According to optB88-vdW+SOC, L21 Co₂GaMn ((001)-plane biaxial strain: +3.6%) has a magnetic moment per atom of 1.02 Bohr magnetons per atom. When unstrained Co2GaMn (L21 full Heusler, Fm-3m) is measured, the saturation moment per atom is 1 μB (single crystal, SQUID magnetometry).